Simulation summary

HSE06@PBE run on (100)-oriented ordered Ga0.8Al0.2As surface [Imm2], 6.0 Å thick layer finished: computed lowest direct band-gap energy E_dir = 1.055 eV; vs measured: Ga0.8Al0.2As (alloy, F-43m): band gap 1.76 eV (film, low temperature, -400 mV bias, photocurrent onset)
HSE06@PBE run on (100)-oriented ordered GaP0.4As0.6 surface [Imm2], 5.9 Å thick layer finished: computed lowest direct band-gap energy E_dir = 1.177 eV; vs measured: bulk GaP0.4As0.6 (alloy, F-43m): band gap 1.91 eV (300 K)
B3LYP+D4 run on 2H-copper gallium oxide [P63/mmc] finished: computed lowest direct band-gap energy E_dir = 4.228 eV; vs measured: CuGaO2 (Pna21): band gap 1.47 eV (powder, diffuse reflectance absorption edge)
DFT (PBEsol) run on (010)-oriented ordered Hf0.5Zr0.5S2 surface [P21/m], 7.5 Å thick layer finished: computed lowest direct band-gap energy E_dir = 1.239 eV
BLYP+D3 run on (11-20)-oriented ordered Ga0.5Al0.5Sb surface [P3m1], 8.8 Å thick layer finished: computed lowest direct band-gap energy E_dir = 1.189 eV
r2SCAN+D3(BJ) run on 3R-gallium selenide finished: computed lowest direct band-gap energy E_dir = 1.263 eV; vs measured: band gap 2.0 eV
DFT-LDA run on ZnCl2 [R-3m], sheet, 2 layers finished: computed lowest direct band-gap energy E_dir = 4.101 eV
HSE06@PBE run on (10-10)-oriented wurtzite Si0.5Ge0.5 surface, film thickness: 13.5 Å, termination: H finished: computed lowest direct band-gap energy E_dir = 1.327 eV
HSE06@PBE run on (010)-oriented Ga5AlP6 surface [Cm], 17.5 Å thick layer finished: computed lowest direct band-gap energy E_dir = 2.213 eV
PBEsol+D3 run on SiH [P-3m1], 2D slab, layer number N = 1 finished: computed lowest direct band-gap energy E_dir = 2.428 eV
revPBE+D3 run on A-type lutetium oxide finished: computed lowest direct band-gap energy E_dir = 3.967 eV; vs measured: Lu2O3 (Ia-3): band gap 5.5 eV (optical edge)
DFT (PBE) run on (11-20)-oriented ordered CdS0.75Se0.25 surface [P3m1], 4.2 Å thick layer finished: computed lowest direct band-gap energy E_dir = 2.278 eV